[MACE-MPA-0 (machine-learned potential)] AlGa5PAs5 [Pm], point defect As_{Ga}^0 (site 5 of 5), 24-atom cell, from the pure elements: defect formation energy = 1.7 eV
[r2SCAN] SnAu5 [R32] (remark: doubtful): density of states within about 0.4 eV of the Fermi level = 0.249 states/eV per atom
[PBE+D3(BJ)] ZnCdCl4 [P2/m], 2D sheet, 1 layer: energy of formation = -1.1 eV per atom
[PBEsol] Y2O3 [R-3c], (0001) surface, 5.0 Å film: surface energy = 1.4 J/m² [experiment: Y2O3 (cubic, Ia-3): mean surface energy = 1.66 J/m² (surface enthalpy)]
[PBEsol] orthorhombic PtSi [Pnma], neutral H interstitial, 32-atom cell: density of states within about 0.4 eV of the Fermi level = 0.266 states/eV per atom
[PBEsol] LaCu2 [P6/mmm], (11-20) surface, 10.7 Å film: mean distance to the nearest neighbour = 2.630 Å, distance between the film's outermost nuclei = 8.423 Å, shortest distance between two atoms = 2.420 Å
[rev-vdW-DF2] alpha-germanium selenide, 2D sheet, 1 layer: calculated band gap = 1.1 eV [experiment: GeSe (Pnma): band gap = 1.26 eV (nanostructure, 4 layers, diffuse reflectance)]
[PET-OMAD-S+D3(BJ) (machine-learned potential)] Bi2Sb2Se3Te3 [Cm]: volume = 28 Å³ per atom
[r2SCAN] Sn2Si3Ge5 [Cm], point defect V_{Ge}^0 (site 5 of 5), 30-atom cell: density of states within about 0.4 eV of the Fermi level = 0.216 states/eV per atom
[LDA] MoWTaAs2P [Cm]: energy of formation = -0.4 eV per atom
[HSE06] Cu2SnS3 [Cc]: calculated band gap = 0.6 eV
[SevenNet-l3i5 (machine-learned potential)] 2H-tantalum diselenide [P63/mmc], point defect O_{i}^0, 24-atom cell, Ta-rich (remark: doubtful: it includes the strain energy of another functional's geometry): defect formation energy = -0.6 eV
[LDA (VWN)] body-centered cubic molybdenum(110) surface, 8.9 Å film: calculated band gap = 0.0 eV [experiment: bulk Mo (Im-3m): band gap = 0 eV (a metal, no gap)]
[PBE] PZT 50/50 [P4mm]: energy of formation = -2.4 eV per atom
[LDA] Cd3Mg2Te5 [P1], point defect Cl_{Te} (site 5 of 5), 1 in 15 (remark: doubtful): net spin moment of the cell = 0.444 μB, largest spin moment on one atom = 0.052 μB
[PBE] Ga6P3Sb2As [C2] (remark: doubtful: the gap is so narrow that the bands may be inverted): hole mass (harmonic mean over directions) = 0.061 m_e
[r2SCAN] Au2O3 [Fdd2], (010) surface, 9.6 Å film: electron affinity = 6.3 eV
[PBE] CdSe [Fm-3m], (001) surface, 14.3 Å film: surface energy = 0.2 J/m²
[HSE06@PBE] rock-salt sodium chloride [Fm-3m], point defect V_{Cl}^0, 54-atom cell: calculated widest gap near the Fermi level = 4.692 eV, calculated gap between filled and empty levels = 0.878 eV, net spin moment of the cell = 1 μB, largest spin moment on one atom = 0.014 μB [experiment: undoped NaCl (Fm-3m): band gap = 8.6 eV (298 K)]
[rSCAN] GeSnI4, point defect Ag_{Sn} in a sheet, 25% Ag: work function = 6.0 eV
[PBEsol] AlGa2In3AsN5 [P3m1]: density = 6.060 g/cm³, mean distance to the nearest neighbour = 2.051 Å, lattice constant a = 3.449 Å, lattice constant c = 34.90 Å, mean distance from As to its 4 nearest neighbours = 2.393 Å, mean distance from N to its 4 nearest neighbours = 2.095 Å
[LDA] dizirconium silicide(101) surface [I4/mcm], 4.1 Å film (remark: doubtful: it includes the strain energy of another functional's geometry): surface energy = 2.3 J/m²
[PBEsol] rhombohedral BiAlO3 [R3c], (11-20) surface, 8.1 Å film: ionization potential = 5.4 eV
[PBE] bismuth chromite [R32]: mean electron mass = 1.27 electron masses
[r2SCAN+SOC] W3GeSi5 [Fmm2] (remark: doubtful: it includes the strain energy of another functional's geometry): energy of formation = -0.2 eV per atom
[PBE] FeCo(010) surface [Cmmm], 8.1 Å film (remark: doubtful): density of states within about 0.2 eV of the Fermi level = 0.887 states/eV per atom
[PBEsol] PdNiGeSi [P21], (001) surface, 16.7 Å film: density of states within about 0.2 eV of the Fermi level = 0.394 states/eV per atom
[PBEsol] GaSrGe [P-6m2]: volume = 24 Å³ per atom
[vdW-DF] vacancy-ordered double perovskite Rb2PdCl6 [Fm-3m], (111) surface, 17.1 Å film: ionization potential = 6.5 eV
[PET-OMAD-S (machine-learned potential)] Ti2CSi [P21/m] (remark: without LO-TO splitting): top optical phonon = 656 cm⁻¹
[SCAN] rock-salt rubidium fluoride(001) surface [Fm-3m], 11.5 Å film: electron affinity = 0.4 eV
[PBEsol] SrTiO3 [R3m]: mean electronic relative permittivity = 6.254, long-wavelength refractive index (mean over directions) = 2.501 [experiment: SrTiO3 (Pm-3m): electronic permittivity = 6.1 (from refractive index squared), refractive index = 2.49 (average index)]